DFT results

Compound	Space group	Case	Theory	Remark	Result	lab value
Rh3 Ti2 Y1	P4/mmm	-	DFT (LDA)	-	volume 15.7 Å³/atom	-
In1 Ru1 Sc2	P4/mmm	at 1 GPa	DFT (r2SCAN)	-	lowest optical phonon at the zone centre (negative if imaginary) 110.5 cm⁻¹	-
Cd3 Mg1 Se1 Te3	Pm	-	DFT (r2SCAN)	-	mean distance from Te to its 4 nearest neighbours 2.817 Å	-
MnP-type palladium monosilicide	Pnma	-	DFT (r2SCAN)	-	lowest optical phonon at the zone centre (negative if imaginary) 87.94 cm⁻¹	-
LiNbO3-type magnesium titanium trioxide	R3c	-	rigid-ion Morse (force field)	-	bulk modulus 195 GPa	MgTiO3 (R-3): bulk modulus 161 GPa (single crystal, high-pressure single-crystal X-ray diffraction)
Ga2 Ru1	Fddd	-	CAM-B3LYP	-	computed band gap 2.86 eV	optical gap 0.85 eV (298 K)
Ga1 Pd5	P-62m	-	rSCAN	doubtful	density of states within about 0.2 eV of the Fermi level 0.742 states/eV per atom	-
Au2 Cu1 Y1	I4/mmm	-	DFT (r2SCAN)	-	density of states within about 0.2 eV of the Fermi level 0.471 states/eV per atom; mean Fermi velocity 7.628 10⁵ m/s; Drude plasma energy (mean over directions) 6.553 eV; Drude plasma energy (in the basal plane) 6.543 eV; Drude plasma energy (along c) 6.572 eV; resistivity times mean free path, ρλ (mean over directions) 9.716 10⁻¹⁶ Ω m²	-
hexagonal close-packed platinum	-	-	BEEF-vdW	-	mean Fermi velocity 3.299 10⁵ m/s	-
Ag1 Ga1 Mg2 Te4	I-42m	+4.5% uniaxial strain parallel to [001]	HISS	-	volume 32.3 Å³/atom	-
Ba2 O7 Ta2	C2/m	-	mTASK	doubtful	mean electron effective mass 1.81 m_e	-
Hg1 Mg2 S5 Zn2	R3m	-	PET-OMat-S (machine-learned potential)	-	formation energy -0.90 eV/atom	-